DFT results

## Ti<sub>5</sub>Rh<sub>6</sub>Ge in P2/m
DFT-r2SCAN results
calculated band gap: 0.00 eV

## TiSn<sub>2</sub>O<sub>4</sub> in P4<sub>2</sub>/mbc
DFT-HSE06 results
calculated band gap: 1.96 eV
experiment: band gap = 1.5 eV (powder, surface photovoltage spectroscopy)

## zinc silicate phase II
DD-r2SCANH with spin-orbit coupling results
calculated band gap: 6.41 eV
experiment: Zn2SiO4 (willemite, R-3): band gap = 5.4 eV

## Rb16Hg7CrF32 in P4/mmm
r2SCAN0 results
calculated band gap: 0.00 eV

## CrNb8Mo7O32 in Fmmm
r2SCAN+U results
calculated band gap: 0.78 eV

## FeSi<sub>31</sub>B<sub>16</sub>P<sub>16</sub> in C2
DFT-HSE06 results
calculated band gap: 1.16 eV

## Co15GeB16 in Cm
DFT-r2SCAN results
calculated band gap: 0.00 eV

## Sc<sub>3</sub>SiN<sub>2</sub> in P6<sub>3</sub>/mmc
DFT-PBEsol results
calculated band gap: 0.00 eV